Simulation summary

At the PBEsol level, MoFe2ScN [No. 123] (remark: not the ground state; without LO-TO splitting) shows a top optical phonon of 546 cm-1.
According to r2SCAN, ordered MgSnSe1.5Te0.5 [No. 8] has a density of 5.227 g/cm³, a mean distance to the nearest neighbour of 2.798 Å, a lattice constant a of 13.72 Å, a lattice constant b of 4.137 Å, a lattice constant c of 7.390 Å and a β of the conventional cell of 99.84 °.
According to r2SCAN, TaNb5Si2 [P-4m2] has a density of states within about 0.4 eV of the Fermi level of 0.990 states/eV per atom, a highest zone-centre vibration of the computed cell of 267.8 cm⁻¹ and an energy of mixing from Nb3Si and Ta3Si in the Pm-3n structure of 0.410 meV/atom.
At the WC level, B19 MoRh [No. 51] (ε = +2.4% along [010], all other strain components zero) (remark: doubtful) shows an energy relative to the unstrained cell of 13.84 meV/atom.
According to HSE06, hexagonal perovskite caesium magnesium chloride has a calculated smallest direct gap of 6.583 eV. Experiment gives it a band gap of 8.5 eV.
According to DD-r2SCANH+SOC, digallium pentatelluride [No. 87] (ε_[001] = +1.2%, uniaxial) has a calculated band gap of 1.56 eV. When Ga2Te5 (I4/m) is measured, the smallest direct gap is 1.36 eV (film, optical absorption corrected for scattering).
According to HSE12s, Pb2SnS3 [Immm] (+1.5% biaxial strain in the (010) plane) has a volume of 26.5 Å³/atom.
According to optPBE-vdW, B2Al3N3P2 [R3m] has a density of states within about 0.2 eV of the Fermi level of 0.111 states/eV per atom.